{"compound": "(100)-oriented In5P2AsSb2 surface", "space_group": "Imm2", "system": "6.5 Å thick", "method": "HISS", "calculated E_g^dir [eV]": 1.311}
{"compound": "(010)-oriented InGaAl3P5 surface", "space_group": "Imm2", "system": "7.8 Å thick", "method": "HSE06", "calculated E_g^dir [eV]": 2.415}
{"compound": "(010)-oriented AgCdInSe3 surface", "space_group": "Cm", "system": "4.3 Å thick", "method": "PBEsol", "calculated E_g^dir [eV]": 1.374}
{"compound": "(100)-oriented Tl2HgGeTe4 surface", "space_group": "I-42m", "system": "8.3 Å thick", "method": "HISS", "calculated E_g^dir [eV]": 1.779}
{"compound": "(100)-oriented LaInOSe2 surface", "space_group": "P4/nmm", "system": "8.2 Å thick", "method": "HSE06", "calculated E_g^dir [eV]": 2.393}
{"compound": "PdSeO3", "space_group": "C2/m", "system": "sheet, 1 layer", "method": "optB88-vdW", "remark": "doubtful: the gap is so narrow that the bands may be crossed or inverted", "calculated E_g^dir [eV]": 0.102}
{"compound": "(11-20)-oriented PbCdSnS3 surface", "space_group": "P3m1", "system": "8.1 Å thick", "method": "HSE06", "calculated E_g^dir [eV]": 2.359}
{"compound": "KCaBr3", "space_group": "R-3", "method": "MS2", "calculated E_g^dir [eV]": 5.398}
{"compound": "(0001)-oriented CsMo3S3 surface", "space_group": "P6_3/m", "system": "4.4 Å thick", "method": "HSE06", "calculated E_g^dir [eV]": 0.800}
{"compound": "TlHCl2", "space_group": "P2_1/m", "system": "ultrathin sheet, 3-layer stack", "method": "LDA", "calculated E_g^dir [eV]": 3.201}
{"compound": "(110)-oriented Sn4SeTe3 surface", "space_group": "P2/c", "system": "11.1 Å thick", "method": "HISS", "calculated E_g^dir [eV]": 0.841}
{"compound": "(10-10)-oriented SnGe surface", "space_group": "P6_3mc", "system": "H-capped slab of thickness 3.7 Å", "method": "HSE06", "calculated E_g^dir [eV]": 1.817}
{"compound": "(111)-oriented vacancy-ordered double perovskite K2TiCl6 surface", "space_group": "Fm-3m", "system": "22.5 Å thick", "method": "LDA", "calculated E_g^dir [eV]": 2.098}
{"compound": "(010)-oriented BaCaC2O6 surface", "space_group": "P2_1/m", "system": "10.4 Å thick", "method": "HSE06", "calculated E_g^dir [eV]": 5.599}
{"compound": "WMoS2Se2", "space_group": "C2/m", "system": "ultrathin sheet, 2-layer stack", "method": "HSE06+D3", "calculated E_g^dir [eV]": 2.144, "observed": "WMoS2Se2 (alloy, P63/mmc): optical gap 1.74 eV (nanostructure, UV-Vis absorbance)"}
{"compound": "(001)-oriented BiGaO3 surface", "space_group": "Pnma", "system": "10.8 Å thick", "method": "HSE06", "remark": "doubtful: the cells may differ in a second way, such as a distortion that only some of them made, so their differences needn't come from the stated change", "calculated E_g^dir [eV]": 3.651}
{"compound": "SnAu2F8", "space_group": "P-1", "system": "ultrathin sheet, 2-layer stack", "method": "r2SCAN+D3(BJ)-ATM", "calculated E_g^dir [eV]": 1.992}
{"compound": "(100)-oriented CdHg2Zn2Te5 surface", "space_group": "C2", "system": "5.0 Å thick", "method": "r²SCAN", "calculated E_g^dir [eV]": 2.292}
{"compound": "LaTaN2O", "space_group": "Pbcm", "method": "HISS", "calculated E_g^dir [eV]": 3.011, "observed": "LaTaN2O (alloy, Imma): band gap 2.0 eV (optical measurement)"}
{"compound": "La3ScO6", "space_group": "Amm2", "method": "HSE12s+SOC", "calculated E_g^dir [eV]": 5.410}
{"compound": "Cd2Hg3S3Se2", "space_group": "Imm2", "system": "(010) surface, 4.2 Å film", "method": "r²SCAN", "calculated E_g^dir [eV]": 1.634}
{"compound": "(010)-oriented Mg2CdO3 surface", "space_group": "Cc", "system": "15.1 Å thick", "method": "HSE06", "calculated E_g^dir [eV]": 3.278}
{"compound": "LaAs2", "space_group": "P2_1/c", "method": "HSE06", "calculated E_g^dir [eV]": 1.220}
{"compound": "HgZn2S3", "space_group": "Imm2", "system": "(100) surface, 5.8 Å film", "method": "N12-SX", "calculated E_g^dir [eV]": 2.859}
{"compound": "Mg2HgZn2Se5", "space_group": "R3m", "system": "(11-20) surface, 4.1 Å film", "method": "HSE03", "calculated E_g^dir [eV]": 2.880}
{"compound": "(11-20)-oriented ScSH surface", "space_group": "P-6m2", "system": "6.9 Å thick", "method": "LDA", "calculated E_g^dir [eV]": 1.458}
{"compound": "ZrS2", "system": "thin (001)-oriented layer, approximately 13 Å thick, with Te on the outermost S sites", "method": "HISS+SOC", "remark": "doubtful: the k-points may have missed a band edge, or a crossing of bands", "calculated E_g^dir [eV]": 0.492}
{"compound": "(11-20)-oriented SrSbAsO6 surface", "space_group": "P312", "system": "10.2 Å thick", "method": "r2SCAN+rVV10", "calculated E_g^dir [eV]": 3.009}
{"compound": "NaZnAsO4", "space_group": "I-4", "system": "(100) surface, 5.1 Å film", "method": "LDA", "calculated E_g^dir [eV]": 3.268}
{"compound": "RbTlI2", "space_group": "R-3m", "method": "N12-SX", "calculated E_g^dir [eV]": 3.885}
{"compound": "(100)-oriented ThCuPO surface", "space_group": "P4/nmm", "system": "3.9 Å thick", "method": "HSE06", "calculated E_g^dir [eV]": 0.529}
{"compound": "(101)-oriented scheelite-type CaWO4 surface", "system": "14.2 Å thick", "method": "HISS", "calculated E_g^dir [eV]": 6.693}